At the DFT (PBE) level, IrMgBa<sub>2</sub>O<sub>6</sub> in #225 shows a magnetization M of 0.28 Bohr magnetons per atom. According to DFT (PBE), Cu<sub>7</sub>Ag<sub>2</sub>NiIn<sub>2</sub> in #25 (remark: doubtful: it includes the strain energy of another functional's geometry) has a formation enthalpy of 0.13 eV/atom. According to DFT (PBEsol), NbSiC<sub>2</sub> in #186 (P3m1 ordering, 50% unlike pairs) has a ρ of 4.958 g cm⁻³ and a mean distance to the closest neighbouring atom of 1.954 Å. At the GFN1-xTB (tight binding) level, Si<sub>2</sub>CGe in #8 (-1% (001) biaxial strain) shows an average DOS within approximately ±0.4 eV of the Fermi level of 0.074 states/eV per atom. According to DFT (r2SCAN), ordered Hf<sub>0.25</sub>Zr<sub>0.75</sub>C in #221 (uniaxial strain ∥ [111]: -1%) has a calculated band gap E<sub>g</sub> of 0.00 eV. According to GFN1-xTB (tight binding), ordered WS<sub>0.5</sub>Se<sub>1.5</sub> in #156 has a cell volume per atom of 18.3 Å^3/atom. According to PET-OMat-S (machine-learned potential), Ni7Al2Ga2 in P-6m2 has an elastic modulus C<sub>44</sub> of 32.36 GPa. At the PET-OMat-S (machine-learned potential) level, GaAl2As2Sb in P3m1 shows a min. optical phonon freq. at Γ (imag. as negative) of 48.53 1/cm. According to SevenNet-l3i5 (machine-learned potential), V2InO4 in Fd-3m (remark: not the ground state) has a min. optical phonon freq. at Γ (imag. as negative) of 86.61 1/cm. According to PBE+D3(BJ), SnVS<sub>2</sub>Se<sub>2</sub> in #156 (+0.75% (0001) biaxial strain) has a cell volume per atom of 21.4 Å^3/atom. At the DFT (PBE) level, a freestanding sheet of MnBr<sub>2</sub> (remark: not the ground state) shows a calculated band gap E<sub>g</sub> of 1.40 eV. According to rev-vdW-DF2, Ge2SbGaS5 in P3m1 has a ρ of 4.421 g cm⁻³, a mean distance to the closest neighbouring atom of 2.607 Å, a length of lattice vector a of 3.767 Å, a unit cell dimension c of 15.19 Å and an average distance from the S site to the atoms in its nearest-neighbour shell of 2.675 Å. According to HSE06@PBE, a sheet of PbSe (+1.2% biaxial strain in its plane) has a calculated min. direct gap of 1.669 eV. According to HSEsol, AlGaAg<sub>2</sub>S<sub>4</sub> in #42 has a calculated band gap E<sub>g</sub> of 1.94 eV. At the DFT (PBEsol) level, AlInCu<sub>2</sub>Se<sub>4</sub> in #82 (uniaxial strain ∥ [100]: -3%) shows a calculated min. direct gap of 0.215 eV. According to PET-MAD-S 1.6 (machine-learned potential), AuInP<sub>2</sub> in #115 (remark: doubtful: it relaxed to a cell whose proportions differ from the given one's by over 8%) has a cell volume per atom of 22.9 Å^3/atom. According to PBE+D3, LiBiO3 in R-3 has an electron effective mass m* of 0.33 m0. According to SevenNet-0 (machine-learned potential), ordered Hf<sub>0.5</sub>Zr<sub>0.5</sub>N in #123 (uniaxial strain ∥ [100]: +2%) has a cell volume per atom of 12.1 Å^3/atom. At the HSE06@PBE level, InAlO<sub>3</sub> in #161 shows a calculated band gap E<sub>g</sub> of 4.04 eV. At the hybrid DFT (HSE06) level, orthorhombic perovskite ScLaO<sub>3</sub> shows a calculated band gap E<sub>g</sub> of 5.89 eV. In the lab, it shows a band gap of 6.0 eV (onset of optical conductivity). At the DFT (PBEsol) level, Cs4GaVAs4 in I222 (-3.6% biaxial strain in the (010) plane) shows a maximum atom-resolved spin moment of 0.000 μB, a strain energy of 11.22 meV/atom and a mean biaxial stress (tension positive) of -1.438 GPa. At the DFT (PBEsol) level, SnSiGe<sub>8</sub>C<sub>2</sub> in #8 (-1.6% (010) biaxial strain) shows a length of lattice vector a of 19.57 Å, a b-axis lattice constant of 3.833 Å, a unit cell dimension c of 6.474 Å, a ρ of 5.447 g cm⁻³, a mean distance to the closest neighbouring atom of 2.192 Å and a shortest center-to-vertex distance in the Si coordination polyhedron of 1.877 Å. At the GW (G₀W₀@PBEsol) level, RbNaH4N2 in Pm (at 3 GPa) shows a calculated min. direct gap of 3.898 eV. According to DFT (PBE), perovskite-type Mn<sub>4</sub>C in #221 (-3% (111) biaxial strain) (remark: doubtful) has a magnetization M of 0.03 Bohr magnetons per atom. According to DFT (PBEsol), zincblende InSb (uniaxial strain ∥ [111]: +1.2%) has a strain energy of 0.992 meV/atom and a σ (uniaxial, tension positive) of 0.788 GPa. At the DFT (PBEsol) level, Ni<sub>4</sub>PtFeMn<sub>2</sub> in #25 (-3% (010) biaxial strain) shows a magnetization M of 1.24 Bohr magnetons per atom. According to PET-OMat-S (machine-learned potential), In2Ga4As5Sb in P3m1 (-2% uniaxial strain along [11-20]) has a cell volume per atom of 26.5 Å^3/atom. At the DFT (PBE) level, Pb<sub>2</sub>ScZr in #51 (keeping the ZrTiPb<sub>2</sub> lattice) shows an average DOS within approximately ±0.4 eV of the Fermi level of 0.705 states/eV per atom. According to DFT-LDA, CuAu-ordered AgInSe2 in P-4m2 (+3% biaxial strain in the (110) plane, other dimensions held) has a strain energy of 17.28 meV/atom and a mean biaxial stress (tension positive) of 3.320 GPa. At the DFT (PBEsol) level, BaCaSb4 in Pm (-3% biaxial strain in the (100) plane) shows an average DOS within approximately ±0.2 eV of the Fermi level of 0.270 states/eV per atom, a strain energy of 10.90 meV/atom and a mean biaxial stress (tension positive) of -1.920 GPa. According to Tersoff (force field), GeSi7 in Amm2 (-0.5% biaxial strain in the (100) plane) has a strain energy of 0.628 meV/atom and a mean biaxial stress (tension positive) of -1.000 GPa. At the r2SCAN+rVV10 level, WZrSi<sub>2</sub> in #47 (at 9 GPa) shows a calculated band gap E<sub>g</sub> of 0.00 eV.